Computed values

We ran r²SCAN on CrB-type ScSi and found that its E_form is -0.9 eV per atom. When B2 CoZr in #221 is calculated with revTPSS, the E_form is -0.3 eV per atom. In experiments on CoZr (Pm-3m), the formation enthalpy is -71.6 kJ/mol (298 K, direct synthesis calorimetry). We ran B3LYP on ferroelectric LiNbO3 and found that its E_form is -2.9 eV per atom. Experiment gives LiNbO3 (R3c) a formation enthalpy of -1342 kJ/mol (rhombohedral, powder, 298 K, oxide melt solution calorimetry with thermochemical cycle). We ran vdW-DF3-opt2 on cubic Laves phase Co2Nb and found that its E_form is -0.2 eV per atom. Experiment gives it a formation enthalpy of -13.7 kcal/mol (298 K). We ran RPBE on L12 ScAl3 in Pm-3m and found that its E_form is -0.4 eV per atom. In the lab, ScAl3 (Pm-3m) shows a formation enthalpy of -174 kJ/mol (L12 ordered cubic, 300 K). We ran optB88-vdW on Cr2AlC MAX phase in P63/mmc and found that its E_form is -0.2 eV per atom. When tongbaite (C2Cr3) is calculated with r2SCAN+D3, the E_form is 0.0 eV per atom. Experiment gives it a formation enthalpy of -92.1 kJ/mol (298 K). When pyrite-type SiP2 in Pa-3 is calculated with r2SCAN-L, the E_form is -0.1 eV per atom. We ran r²SCAN on rocksalt BrK and found that its E_form is -2.0 eV per atom. When it is measured, the formation enthalpy is -392.1 kJ/mol (298 K, thermochemical tables). We ran rev-vdW-DF2 on monoclinic Cl4Zr in #13 and found that its E_form is -2.0 eV per atom. In the lab, it shows a formation enthalpy of -1.99 eV/atom (298 K). We ran HSE06 on rocksalt HfN and found that its E_form is -1.8 eV per atom. Measurements on it find a formation enthalpy of -373.6 kJ/mol, or -1.936 eV/atom (cubic, 298 K). When 1T-GeI2 is calculated with r2SCAN+D3, the E_form is -0.3 eV per atom. Experimentally, it has a formation enthalpy of -77.83 kJ/mol (powder, 298 K, solution calorimetry). We ran LAK on ilmenite (FeO3Ti) and found that its E_form is -2.6 eV per atom. Measurements on it find a formation enthalpy of -288.5 kcal/mol, or -2.502 eV/atom (ilmenite). We ran optB86b-vdW on A15 SiV3 in #223 and found that its E_form is -0.5 eV per atom. As measured, SiV3 (Pm-3n) has a formation enthalpy of -37 kcal/mol (A15, 298 K). We ran vdW-DF3-opt2 on rocksalt CsH and found that its E_form is -0.3 eV per atom. When it is measured, the formation enthalpy is -11.92 kcal/mol, or -0.2585 eV/atom (298 K, reaction calorimetry with HCl). When powellite (CaMoO4) is calculated with r2SCAN+D3, the E_form is -2.8 eV per atom. Experiment gives it a formation enthalpy of -1546 kJ/mol (298 K, Kubaschewski's thermochemical tables).